DFT results

[r2SCAN] gold indium vanadium selenide (AuInV4Se8) (F-43m) (remark: doubtful: it includes the strain energy of another functional's geometry): enthalpy of formation = -0.8 eV atom⁻¹
[PET-OMat-S (machine-learned potential)] Pt3Co2Al5 intermetallic (C2/m): enthalpy of formation = -0.8 eV atom⁻¹
[PET-OMAD-S (machine-learned potential)] zirconium hafnium silicide (ZrHf3Si4) (Pm): enthalpy of formation = -0.9 eV atom⁻¹
[MACE-MPA-0 (machine-learned potential)] calcium strontium platinum oxide (CaSrPt2O6) (P-6m2): enthalpy of formation = -1.5 eV atom⁻¹
[vdW-DF-cx] Li4CaZnSn2 intermetallic (R-3m): enthalpy of formation = -0.4 eV atom⁻¹
[PBE] MgLaCr5 intermetallic (Pnma): enthalpy of formation = 0.4 eV atom⁻¹
[LDA] ScAu2P2As (P-6m2) (remark: doubtful: it includes the strain energy of another functional's geometry): enthalpy of formation = -0.1 eV atom⁻¹
[LDA] Ga5AlAs6 (Pm) (remark: doubtful: it includes the strain energy of another functional's geometry): enthalpy of formation = -0.3 eV atom⁻¹
[PBE] MoReTe4 (P-6m2) (remark: doubtful: it includes the strain energy of another functional's geometry): enthalpy of formation = 0.0 eV atom⁻¹
[PBE] monoclinic InSe (remark: doubtful: it includes the strain energy of another functional's geometry): enthalpy of formation = -0.5 eV atom⁻¹; vs lab value: InSe (R3m): formation enthalpy = -118 kJ/mol (at 298 K)
[PBE+D3(BJ)] monoclinic HfO2 (P21/c): enthalpy of formation = -3.5 eV atom⁻¹; vs lab value: formation enthalpy = -1145 kJ/mol (298 K, Barin thermochemical tables)
[PBE] tin zirconium titanium oxide (Sn2ZrTiO6) (P4mm): enthalpy of formation = -2.4 eV atom⁻¹
[PBEsol] PdCd2Al intermetallic (Pm): enthalpy of formation = -0.3 eV atom⁻¹
[PBEsol] AlB2-type YB2: enthalpy of formation = -0.6 eV atom⁻¹
[r2SCAN+D3(BJ)] Sc6Se2Te7 (C2/m): enthalpy of formation = -1.5 eV atom⁻¹
[PBEsol] SnGeTe2 (Pm): enthalpy of formation = -0.2 eV atom⁻¹
[PBEsol] barium scandium silicide (BaSc4Si3) (P4/mmm) (remark: doubtful: it includes the strain energy of another functional's geometry): enthalpy of formation = -0.5 eV atom⁻¹
[PBEsol] AgIn intermetallic (Fd-3m): enthalpy of formation = 0.1 eV atom⁻¹
[PET-OMat-S (machine-learned potential)] palladium germanide (PdGe) (P63/mmc), initial structure: NiAs type: enthalpy of formation = -0.4 eV atom⁻¹
[PBE] HoNiSi4 (I4/mcm): enthalpy of formation = -0.3 eV atom⁻¹
[LDA] ilmenite NaBiO3: enthalpy of formation = -1.2 eV atom⁻¹
[PBE+U] Sr4CuCrO6 (Cmcm): enthalpy of formation = -2.5 eV atom⁻¹
[rev-vdW-DF2] SnGeSTe (R3m): enthalpy of formation = -0.3 eV atom⁻¹
[LDA] hafnium titanium niobium nitride (HfTi2NbN4) (P2/m) (remark: doubtful: it includes the strain energy of another functional's geometry): enthalpy of formation = -2.0 eV atom⁻¹